YMoSe3 (P-1)
functional: r²SCAN+rVV10
maximum atomic magnetic moment μ_max: 1.73 μB
saturation magnetisation μ_0M_s: 0.00 T
Fermi-level spin polarization magnitude: 0.00 %
FM stabilisation energy against the most favourable competing order: -29 meV per magnetic atom

MnFe2O4 (R-3m)
functional: r²SCAN+U+rVV10
maximum atomic magnetic moment μ_max: 4.09 μB
saturation magnetisation μ_0M_s: 0.00 T
FM stabilisation energy against the most favourable competing order: -216.6 meV per magnetic atom
lab value: MnFe2O4 (spinel, Fd-3m): ordered moment = 4.6 μB (for Mn, 4.2 K, tetrahedral A-site average, about 81% Mn, rest Fe, neutron diffraction), saturation magnetisation = 0.503 T (293 K)

RbFeO2 (P212121)
functional: r²SCAN+U
maximum atomic magnetic moment μ_max: 3.67 μB
saturation magnetisation μ_0M_s: 0.00 T
FM stabilisation energy against the most favourable competing order: -327 meV per magnetic atom
lab value: RbFeO2 (Pbca): ordered moment = 3.925 μB (for Fe, neutron powder diffraction)

FePtInO5 (Cc)
functional: r²SCAN+U
maximum atomic magnetic moment μ_max: 3.86 μB
saturation magnetisation μ_0M_s: 0.00 T
FM stabilisation energy against the most favourable competing order: -105 meV per magnetic atom

HfMnB4 (P6/mmm)
functional: DFT-r2SCAN
maximum atomic magnetic moment μ_max: 2.88 μB
saturation magnetisation μ_0M_s: 0.00 T
Fermi-level spin polarization magnitude: 0.00 %
FM stabilisation energy against the most favourable competing order: -7 meV per magnetic atom

CuInAsO5 (P4/nmm)
functional: r²SCAN+rVV10
remark: the magnetic order is undecided
maximum atomic magnetic moment μ_max: 0.64 μB
saturation magnetisation μ_0M_s: 0.11 T
Fermi-level spin polarization magnitude: 100 %
FM stabilisation energy against the most favourable competing order: 4 meV per magnetic atom

Mg12Co3Ru5 (R3)
functional: DFT-r2SCAN
maximum atomic magnetic moment μ_max: 1.81 μB
saturation magnetisation μ_0M_s: 0.25 T
Fermi-level spin polarization magnitude: 17 %
FM stabilisation energy against the most favourable competing order: 30 meV per magnetic atom

Zr2FeRh (Fm-3m)
functional: DFT-r2SCAN
maximum atomic magnetic moment μ_max: 1.92 μB
saturation magnetisation μ_0M_s: 0.18 T
Fermi-level spin polarization magnitude: 61 %
FM stabilisation energy against the most favourable competing order: 10 meV per magnetic atom

AuV3O6 (P21/c)
functional: r²SCAN+U
remark: the magnetic order is undecided
maximum atomic magnetic moment μ_max: 1.14 μB
saturation magnetisation μ_0M_s: 0.33 T
Fermi-level spin polarization magnitude: 69 %
FM stabilisation energy against the most favourable competing order: 0.0 meV per magnetic atom

W2O5 (Pmma)
functional: r²SCAN+U
remark: the magnetic order is undecided
maximum atomic magnetic moment μ_max: 0.63 μB
saturation magnetisation μ_0M_s: 0.25 T
Fermi-level spin polarization magnitude: 85 %
FM stabilisation energy against the most favourable competing order: 0.0 meV per magnetic atom

NiTiSiO5 (P21/m)
functional: r²SCAN+U
remark: the magnetic order is undecided
maximum atomic magnetic moment μ_max: 1.71 μB
saturation magnetisation μ_0M_s: 0.25 T
FM stabilisation energy against the most favourable competing order: 0.0 meV per magnetic atom

Fe3GaGe2 (P6/mmm)
functional: DFT-r2SCAN
maximum atomic magnetic moment μ_max: 2.24 μB
saturation magnetisation μ_0M_s: 0.00 T
Fermi-level spin polarization magnitude: 0.00 %
FM stabilisation energy against the most favourable competing order: -39 meV per magnetic atom

LiAl2O4 (Fd-3m)
functional: DFT-r2SCAN
maximum atomic magnetic moment μ_max: 0.23 μB
saturation magnetisation μ_0M_s: 0.18 T
Fermi-level spin polarization magnitude: 100 %
FM stabilisation energy against the most favourable competing order: 12 meV per magnetic atom

MnTi2GeO6 (P1)
functional: r²SCAN+U
maximum atomic magnetic moment μ_max: 4.13 μB
saturation magnetisation μ_0M_s: 0.33 T
FM stabilisation energy against the most favourable competing order: -20 meV per magnetic atom

LuMgTiH7 (P3m1)
functional: r²SCAN+rVV10
maximum atomic magnetic moment μ_max: 0.59 μB
saturation magnetisation μ_0M_s: 0.00 T
Fermi-level spin polarization magnitude: 0.00 %
FM stabilisation energy against the most favourable competing order: -55 meV per magnetic atom

Co2Au2O5 (P-1)
functional: r²SCAN+U
maximum atomic magnetic moment μ_max: 2.35 μB
saturation magnetisation μ_0M_s: 0.00 T
Fermi-level spin polarization magnitude: 0.00 %
FM stabilisation energy against the most favourable competing order: -12 meV per magnetic atom

Mo3CrC3 (Amm2)
functional: DFT-r2SCAN
maximum atomic magnetic moment μ_max: 2.25 μB
saturation magnetisation μ_0M_s: 0.00 T
Fermi-level spin polarization magnitude: 0.00 %
FM stabilisation energy against the most favourable competing order: -196 meV per magnetic atom

FePd2Ga7 (I4/mmm)
functional: DFT-r2SCAN
remark: the magnetic order is undecided
maximum atomic magnetic moment μ_max: 2.23 μB
saturation magnetisation μ_0M_s: 0.15 T
Fermi-level spin polarization magnitude: 41 %
FM stabilisation energy against the most favourable competing order: 2 meV per magnetic atom

Y2Re3Mn3Al2B2 (Cm)
functional: DFT-r2SCAN
maximum atomic magnetic moment μ_max: 3.06 μB
saturation magnetisation μ_0M_s: 0.00 T
Fermi-level spin polarization magnitude: 0.00 %
FM stabilisation energy against the most favourable competing order: -84 meV per magnetic atom

RbMoO2 (R-3m)
functional: r²SCAN+U
maximum atomic magnetic moment μ_max: 1.80 μB
saturation magnetisation μ_0M_s: 0.00 T
FM stabilisation energy against the most favourable competing order: -39 meV per magnetic atom

Nb5Co4Ge (C2/m)
functional: DFT-r2SCAN
remark: the magnetic order is undecided
maximum atomic magnetic moment μ_max: 1.82 μB
saturation magnetisation μ_0M_s: 0.71 T
Fermi-level spin polarization magnitude: 34 %

Ni3NbO6 (P21/c)
functional: r²SCAN+U
maximum atomic magnetic moment μ_max: 1.67 μB
saturation magnetisation μ_0M_s: 0.11 T
FM stabilisation energy against the most favourable competing order: -39 meV per magnetic atom

Sr2Fe2Rh3B4 (Fmmm)
functional: DFT-r2SCAN
maximum atomic magnetic moment μ_max: 1.41 μB
saturation magnetisation μ_0M_s: 0.20 T
Fermi-level spin polarization magnitude: 33 %
FM stabilisation energy against the most favourable competing order: 5 meV per magnetic atom

Mn3GeN (Cmcm)
functional: DFT-r2SCAN
maximum atomic magnetic moment μ_max: 3.39 μB
saturation magnetisation μ_0M_s: 0.00 T
Fermi-level spin polarization magnitude: 0.00 %
FM stabilisation energy against the most favourable competing order: -146 meV per magnetic atom
lab value: Mn3GeN (T4 tetragonal, I4/mcm): saturation moment per atom = 0.158 μB (approximate, extrapolated to 0 K and infinite field)